## KMnP (space group P4/nmm)
r2SCAN+rVV10 results
volume per atom: 22.3 Å3/atom
measured: volume 23.36 Å³/atom (diffraction)